[r²SCAN, from the Fermi surface] D0a MoNi3: mean plasma frequency = 3.90 eV
[DFT-r2SCAN] Mg4TeSe3 (Pmn2_1): theoretical band gap = 3.20 eV
[DFT-r2SCAN] Zr2TiN2 (Immm): formation energy = -1.54 eV/atom
[r²SCAN+rVV10] Cd2Zn2SeS3 (C2): shear modulus = 23 GPa, Young's modulus = 63 GPa
[Boltzmann transport at a constant relaxation time (r²SCAN's bands fitted to HSE06's, with spin-orbit coupling)] Sr4Cu2O7 (P21/c), temperature: 300, bands: hse06, doping: 20: Seebeck coefficient with 10²⁰ electrons per cm³ at 300 K from the bands alone = -277 μV/K, conductivity mass with 10²⁰ electrons per cm³ at 300 K = 3.48 mₑ, complexity factor with 10²⁰ electrons per cm³ at 300 K = 1.2, peak power factor with electrons at 300 K for 10 fs = 7.9 μW/(cm K²), peak power factor with electrons at 300 K for 10 fs along the best axis = 10.9 μW/(cm K²), ratio of the best axis's peak power factor with electrons at 300 K to the worst axis's at that doping = 2.6
[AMSET without the carriers' screening of phonons (r²SCAN's bands fitted to HSE06's, with spin-orbit coupling)] chalcopyrite-type ZnGeP2: mobility of holes at 600 K by AMSET = 123 cm²/(V s), Seebeck coefficient with 10¹⁹ holes per cm³ at 600 K by AMSET = 415 μV/K, mobility of holes at 600 K by AMSET along the second-best axis = 119 cm²/(V s), rate at which polar phonons scatter holes in the pure crystal at 600 K = 27.4 per ps, share of polar phonons in the pure crystal's scattering of holes at 600 K = 85 %, conductivity with 10¹⁹ holes per cm³ at 600 K by AMSET = 113 S/cm
[DFT-r2SCAN] (30-31) SrCo2In9 surface (P6/mmm), no spin: surface energy = 0.78 J/m2
[DFT-r2SCAN] (100) NaCl-type SnSb surface: work function = 4.33 eV
[r²SCAN+rVV10] BaIn2Te4 (Cccm): bulk modulus = 24 GPa
[DFT-r2SCAN] Ti4VGe3 (P6322): largest atomic moment = 0.54 μB, magnetisation = 0.00 T, size of the spin polarisation at Fermi level = 0.00 %, lead of parallel spins over the best other order = -7 meV per magnetic atom
[DD-r²SCANH with spin-orbit coupling] Ca3CdO4 (Cmmm): excess of the least direct gap over the band gap by DD-r2SCANH = 0.30 eV
[DFT-r2SCAN] RbPrO2 (R-3m): volume = 19.3 Å³/atom
[Boltzmann equation in r²SCAN, with V's mass set to 24.3] Mg2VO3 (P-3m1), temperature: 300, mass of: V, mass: 24.3 (remark: without scattering by spins): mean lattice thermal conductivity at 300 K by the Boltzmann equation in r2SCAN, with one element's mass changed = 42.12 W/(m K), lattice thermal conductivity in its best direction at 300 K by the Boltzmann equation in r2SCAN, with one element's mass changed = 43.21 W/(m K), lattice thermal conductivity in its worst direction at 300 K by the Boltzmann equation in r2SCAN, with one element's mass changed = 41.57 W/(m K), ratio of the best direction's lattice thermal conductivity to the worst's at 300 K by the Boltzmann equation in r2SCAN, with one element's mass changed = 1.04, mean lattice thermal conductivity with one isotope of each element at 300 K by the Boltzmann equation in r2SCAN, with one element's mass changed = 47.49 W/(m K), lattice thermal conductivity along a at 300 K by the Boltzmann equation in r2SCAN, with one element's mass changed = 41.57 W/(m K)
[DFT-r2SCAN] LaRhAuGe2 (P4/nmm): density = 9.81 g/cm³, energy above competing phases = -16 meV/atom, cohesive energy = 4.93 eV/atom, states at Fermi level = 0.47 per eV per atom
[DFT-HSE06] Mg2Zn3Se5 (C2): net magnetic moment = 0.00 μB/atom
[DFT-r2SCAN] SnAsN3 (P2_1): bulk modulus = 66 GPa
[Boltzmann equation in the hybrid HSE06] Sc7In3N2 (Cmmm): share of the lattice thermal conductivity that is tunnelling between modes at 300 K by the Boltzmann equation in HSE06 = 2.19 %, mean width of the phonons, as a share of their frequency, in HSE06 at 300 K = 0.7 %
[DFT-r2SCAN] La2Zr2O7 (Fd-3m), (110) surface: surface energy = 1.34 J/m2
[DFT-HSE06] CuAlTeSe (Cc): volume = 24.7 Å³/atom
[r²SCAN0] BaAl2O(BO3)2 (R32) (remark: without LO-TO splitting): highest zone-center phonon frequency = 1332 cm-1
[Boltzmann equation in the hybrid HSE06] Mg2GaAsN4 (Pmn21): share of the lattice thermal conductivity that is tunnelling between modes at 300 K by the Boltzmann equation in HSE06 = 0.37 %, ratio of the best direction's lattice thermal conductivity to the worst's at 300 K by the Boltzmann equation in HSE06 = 1.46, lattice thermal conductivity in its worst direction at 300 K by the Boltzmann equation in HSE06 = 46.89 W/(m K), mean width of the phonons, as a share of their frequency, at 300 K by the Boltzmann equation in HSE06 = 0.52 %, mean lattice thermal conductivity at 300 K by the Boltzmann equation in HSE06 = 61.09 W/(m K), mean lattice thermal conductivity in HSE06 at 300 K in grains of 20 nm = 9.21 W/(m K)
[DFT-r2SCAN] LaNbSi3 (I4mm): net magnetic moment = 0.00 μB/atom
[DFT-r2SCAN] cubic SrGeO3: volume = 11.0 Å³/atom; vs experiment: SrGeO3 (C2/c): volume 15.91 Å³/atom (293 K, diffraction)
[DFT-r2SCAN] BaPdCd2 (Cmcm): formation energy = -0.51 eV/atom
[DFT-r2SCAN] Sc4Mg3Co (P4/mmm): volume = 21.5 Å³/atom
[r²SCAN+rVV10] Cu3GeSe4 (I-42m): volume = 20.8 Å³/atom
[LDA, of the electrons alone, at long wavelengths] MgB2O4 (C2/c): refractive index = 1.735, birefringence = 0.040; vs experiment: MgB2O4 (phase not stated): refractive index 1.66 (at 589 nm, greatest principal value)
[DFT-r2SCAN] (312) Fe6AlGe surface (P4/mmm): work function = 4.25 eV
[DFT-HSE06] NdBi2O4Cl (P4/mmm): formation energy = -2.00 eV/atom
[DFT-r2SCAN] Ta2Sb4O11 (P-1): formation energy = -2.08 eV/atom
[DFT-r2SCAN] Mg2GaSbO6 (R3) (remark: without LO-TO splitting): highest zone-center phonon frequency = 718 cm-1
[a learned potential, harmonic, on a structure that the potential relaxed and DFT didn't] Ba4CaCu2O6(CO3) (Amm2): lowest optical phonon at Γ (negative if imaginary) by a learned potential = 57 cm⁻¹, highest phonon at Γ without the LO shift by a learned potential = 1446 cm⁻¹, lowest phonon among the waves that double the cell (negative if imaginary) by a learned potential = -14 cm⁻¹, top of the phonon spectrum by a learned potential = 1484 cm⁻¹